DFT results

AlLa in Pm3̄m by WC → density of states within about 0.2 eV of the Fermi level 0.435 states/eV per atom, mean Fermi velocity 4.278 10⁵ m/s
rock-salt lead(II) sulfide by r2SCAN → calculated band gap 0.70 eV; vs measured: band gap 0.41 eV (powder, diffuse reflectance)